First-principles data

Compound  Space group  Case  measured  Functional  Remark  Calculated energy band gap [eV]
PtRh5Fe2  I4/mmm  under biaxial strain of +1.5% in the (001) plane  -  r2SCAN meta-GGA  -  0.0
Ca2SrBaS8  P422  -  -  HSE06 hybrid DFT  -  2.3
PtZrGe  Pnma  under biaxial strain of +0.5% in the (001) plane  -  GGA-PBEsol  -  0.0
TaZnPd6  P-6m2  -  -  PBEsol+DMFT  -  0.0
AlIn6As7  R3m  -  -  PBEsol+D3(BJ)  -  0.0
SnCdBr6  R-3  -  -  GGA-PBEsol  -  0.9
ScSbTe3  Cmc21  -  -  GW (G0W0 from HSE06)  -  1.3
TaLaBa2O6  P21/c  under biaxial strain of +1.2% in the (010) plane  -  HSE06 hybrid DFT  -  5.1
PbTe  Pm-3m  -  PbTe (cubic, Fm-3m): band gap 0.31 eV (298 K)  HSE06 hybrid DFT  -  0.0
Al3Ga4NAs6  R3m  -  -  GGA-PBEsol  -  0.0
VFeCo6  P-6m2  -  -  rVV10  doubtful  0.0
ScB4As5  I-4  -  -  HSE06 hybrid DFT  -  1.8
Lu2NBi  P4/nmm  under an applied pressure of 4 GPa  -  HISS  doubtful: the k-points may have missed a band edge, or a crossing of bands  0.2
Al2STe2  Imm2  -  -  HSE06 hybrid DFT  -  3.3
gamma-Si3N4  Fd-3m  -  band gap 4.85 eV (powder, soft X-ray emission and absorption)  r²SCAN0  -  6.0
HoSCl  Pmmn  [001] axis strained by +1.5%, remaining dimensions unchanged  -  HSE06+D3(BJ)  doubtful  3.7
Y4Ir7Pb6  Im-3m  -0.5% uniaxial strain along [001]  -  r2SCAN meta-GGA  -  0.0
Sr2Ca2SiGe  P-4m2  under an applied pressure of 4.5 GPa  -  r2SCAN meta-GGA  -  0.5
GaSF  P3m1  under an applied pressure of 1 GPa  -  DD-r²SCANH  -  5.7
Ti3MgN  Pm-3m  -  -  HSE06 hybrid DFT  -  0.0
Cs3SO4H  P-43m  -  -  MN12-SX  -  2.6
Cr2MgO4  Fd-3m  -  Cr2MgO4 (Fd-3m): band gap 3.1 eV (nanostructure)  GGA-PBEsol  not the ground state  0.8
Ga2Ru  Fddd  under biaxial strain of +1% in the (001) plane  unstrained Ga2Ru (Fddd): band gap 0.36 eV (polycrystal, 95% dense, Arrhenius fit of resistivity above 500 K)  GW (G0W0 from r²SCAN)  -  1.0
Ga2S2Te  I41md  [100] axis strained by +1%, remaining dimensions unchanged  -  LAK  -  2.7
MoLiNaO4  I-4  -  -  GGA-PBEsol  -  4.6
α-Mg2V2O7  P21/c  -3% uniaxial strain along [010], other dimensions held  -  r²SCANh  -  4.6
Al3S4  C2/m  -  -  HISS  -  0.0
Ga3AuAs2Se2  P-4m2  -  -  r²SCAN0  -  1.3
AlPb2NbO6  Amm2  -  -  HSE06@PBE  -  3.0
LaCsTe2  P63/mmc  in the CsEuTe2 lattice  -  PBEsol+SOC  -  1.2
In2KAgO2  Cm  -  -  MS-PBEl  -  0.0
Cs3AsS4  I-43m  -  -  MN12-SX  -  3.0